1. CuGeO2 in P4/nmm, at 7.5 GPa: LDA mean atomic volume 12.7 Å^3/atom
2. SnSi$_{6}$C$_{7}$ in R3m, +3% [11$\bar{2}$0] uniaxial strain: PET-MAD-S 1.6 (machine-learned potential) mean atomic volume 11.4 Å^3/atom
3. Ga$_{4}$PAs$_{2}$Sb in P1: PET-OMat-S (machine-learned potential) mean atomic volume 24.5 Å^3/atom
4. CeYAl$_{4}$ in F$\bar{4}$3m: PET-OMat-S (machine-learned potential) mean atomic volume 20.7 Å^3/atom
5. Zr$_{3}$SnO$_{8}$ in Immm: PBEsol mean atomic volume 12.6 Å^3/atom
6. ZnMn in Pm$\bar{3}$m: PET-OMat-S (machine-learned potential) mean atomic volume 13.6 Å^3/atom; vs experimental value: volume 14.47 Å³/atom (diffraction)
7. Li2PbHfSe4 in Pmm2: PET-OMat-S (machine-learned potential) mean atomic volume 24.4 Å^3/atom
8. Cs$_{2}$Pb$_{2}$ClBr$_{5}$ in Fmm2, -0.8% equibiaxial strain in (010): SevenNet-l3i5 (machine-learned potential) mean atomic volume 40.6 Å^3/atom
9. Cs$_{2}$NaYCl$_{6}$ in Fm$\bar{3}$m: PET-MAD-S 1.6 (machine-learned potential) mean atomic volume 31.0 Å^3/atom; vs experimental value: volume 30.97 Å³/atom (diffraction)
10. BaCr$_{2}$Ta$_{2}$O$_{9}$ in Cmc2$_{1}$: PBE+U mean atomic volume 13.7 Å^3/atom
11. Cd3SeTe2 in P-6m2: r2SCAN mean atomic volume 26.9 Å^3/atom
12. La3Ni2B2N3 in I4/mmm, +2.4% biaxial strain in the (001) plane: PBEsol mean atomic volume 14.1 Å^3/atom; vs experimental value: unstrained La3Ni2B2N3 (I4/mmm): volume 14.38 Å³/atom (diffraction)
13. MgLa$_{2}$S$_{4}$ in Fd$\bar{3}$m: LDA mean atomic volume 27.2 Å^3/atom
14. NASICON-type RbSn$_{2}$P$_{3}$O$_{12}$, +0.8% [0001] uniaxial strain: PET-MAD-S 1.6 (machine-learned potential) mean atomic volume 13.4 Å^3/atom; vs experimental value: unstrained RbSn2P3O12 (R-3): volume 13.39 Å³/atom (293 K, diffraction)
15. Fe$_{4}$Pd in R$\bar{3}$m: EAM (force field) mean atomic volume 12.2 Å^3/atom
16. fcc Au: LDA mean atomic volume 16.5 Å^3/atom; vs experimental value: volume 16.88 Å³/atom (293 K, diffraction)
17. zinc-blende GaN in F-43m, at 4 GPa: r2SCAN mean atomic volume 11.5 Å^3/atom; vs experimental value: GaN (P63mc) at ambient pressure: volume 11.52 Å³/atom (diffraction)
18. GePb$_{2}$ in I$\bar{4}$m2: PBE mean atomic volume 36.9 Å^3/atom
19. ordered AlAs$_{0.5}$Sb$_{0.5}$ in P3m1, -2% equibiaxial strain in (0001): PET-OMat-S (machine-learned potential) mean atomic volume 26.0 Å^3/atom
20. LiCuB$_{2}$C$_{2}$ in Imm2, +1.6% [001] uniaxial strain: PBEsol mean atomic volume 8.1 Å^3/atom
21. Eu2OsFe3 in P63/mmc: PBE+U mean atomic volume 18.1 Å^3/atom
22. Ni2ZnGe in Fm-3m, at 3 GPa: r2SCAN mean atomic volume 11.6 Å^3/atom
23. Ru4Ge3C in R3, +0.5% uniaxial strain along [0001]: revTPSS mean atomic volume 13.3 Å^3/atom
24. CrNbN2 in P4/mmm, +0.8% uniaxial strain along [001]: MACE-MPA-0 (machine-learned potential) mean atomic volume 10.1 Å^3/atom